Calculated properties

r2SCAN run on V8Y7O24 (P1, #1) finished: net spin moment = 0.0 Bohr magnetons per atom
r2SCAN run on OsSc2ThBaGeN (P4/nmm, #129) finished: V/N = 22 A^3/atom
r2SCAN+rVV10 run on Mo3V2O12 (P2_1/c, #14) finished: net spin moment = 0.0 Bohr magnetons per atom
r2SCAN+rVV10 run on MgAg2Cl4 (Fd-3m, #227) finished: formation enthalpy = -1.3 eV per atom
r2SCAN+U run on MnHgTe3O12 (P2/c, #13) finished: formation energy with respect to competing phases = 37 meV per atom
r2SCAN run on Sc12Cs2Ge3S12 (C2/m, #12) finished: formation enthalpy = -1.9 eV per atom
r2SCAN run on W2K3Si2N8 (P-4, #81) finished: V/N = 17 A^3/atom
r2SCAN run on Sc2K3H9 (P6_3/m, #176) finished: V/N = 23 A^3/atom
r2SCAN run on GaZrSc2 (Pnma, #62), interstitial N (N_i) finished: binding energy of a single interstitial N atom = 4.14 eV, relaxation volume Ω_rel of an interstitial nitrogen atom = -1.0 Å^3, change in the cell's net magnetic moment due to a single nitrogen interstitial = 0.00 μ_B
the study of a defect (r2SCAN, against HSE06's band edges, with one trapped carrier's self-interaction removed) run on NdAlO3 (Imma), interstitial Li finished: E_form (mid-gap Fermi level, growth conditions favoring the defect) = 1.74 eV, mid-gap formation enthalpy ΔHf of the Li interstitial (Δμ_Li = 0 relative to the element) = 1.49 eV
r2SCAN run on Rh5Ge3 (P-3m1) finished: formation enthalpy = -0.4 eV per atom
r2SCAN+rVV10 run on pyrite-type zinc diselenide finished: bulk modulus B = 70 GPa
HSE06 run on SnTi3NiMgO10 (P-1, #2) (remark: the magnetic order is undecided) finished: maximum on-site magnetic moment = 1.70 μ_B, μ_0M_s = 0.00 T, magnetic energy difference ΔE = E_other − EFM (lowest-energy other order) = -1 meV per magnetic atom
r2SCAN run on silicon ditelluride (Ibam, #72) finished: high-frequency dielectric constant ε∞ (r2SCAN) = 7.57
an estimate of Ce³⁺'s light (PBEsol ΔSCF and a learned potential's force constants, scaled to measurement) run on LuBa2Si2O6F3 (P4/mmm, #123) finished: estimated Eem (Ce³⁺, 5d→4f) = 3.30 eV
r2SCAN run on Ta5B6(081) surface (Cmmm, #65) finished: surface energy per unit area = 3.2 J/m2
r2SCAN+rVV10 run on Pt2Rh3Ge(0001) surface (P3m1, #156) finished: surface energy per unit area = 1.7 J/m2
r2SCAN run on Ta3BeB5 (R32), (20-25) surface finished: surface energy per unit area = 2.7 J/m2
r2SCAN run on Ru3W4Ta2Mg2 (I4/mmm, #139) finished: formation enthalpy = -0.1 eV per atom
HSE06 run on WSr6O6F6 (R-3, #148) finished: calculated smallest direct gap = 5.11 eV, calculated band-gap energy (incl. SOC) = 5.01 eV
r2SCAN run on Co2VSn (Fm-3m) finished: maximum on-site magnetic moment = 1.20 μ_B, μ_0M_s = 0.66 T, absolute spin polarisation at the Fermi level = 100 %, magnetic energy difference ΔE = E_other − EFM (lowest-energy other order) = 82 meV per magnetic atom [lab value: saturation moment per atom = 0.302 μB (L2_1 Heusler)]
r2SCAN+rVV10 run on GeSi4H2Cl (C2/m, #12) finished: formation enthalpy = -0.2 eV per atom
a hybrid's calculation of manganese's light (HSE06 ΔSCF on r2SCAN+U's structure, scaled to measurement) run on Mg3Ca3Ag4Li2F18 (P4/mbm, #127), ion: Mn2+ finished: Eem(Mn²⁺) = 2.23 eV
DD-RSH-CAM run on GeSi17C18 (Pm, #6) finished: calculated Eg (DD-RSH-CAM) = 3.25 eV
r2SCAN run on GdCa6NaF16 (P-6m2, #187), gap: HSE06, wavelength: 589, thickness: 500 finished: calculated Kane energy at the minimum direct band gap = 0.00 eV
r2SCAN run on CsInF3 (Fm-3m) finished: formation enthalpy = -2.7 eV per atom
r2SCAN+U run on Cu2BaO4 (P4/mnc, #128) finished: bulk modulus B = 63 GPa
r2SCAN+rVV10 run on (CH4)(S8) (P2) finished: formation enthalpy = -0.1 eV per atom
r2SCAN run on β-iron monoboride(210) surface (remark: on (210), N next to B and Fe, H to Fe) finished: activation barrier Ea for dissociative adsorption of NH3(g) calculated with the r2SCAN functional = 0.34 eV, dissociation barrier of adsorbed NH3 (r2SCAN) = 1.32 eV, DFT-r2SCAN transition-state energy for bond cleavage in NH3 = 0.34 eV
r2SCAN run on SnCdRh (Fddd, #70) finished: calculated band-gap energy = 0.0 eV
PBEsol run on WMn2B4 (Immm) finished: bulk modulus B = 320 GPa
r2SCAN run on In3Pt6Ca13Ba2 (C2/m, #12) finished: E_surf for the lowest-energy termination of the most easily formed face = 0.41 J/m2, electron work function for the energetically most favorable surface orientation and termination = 1.98 eV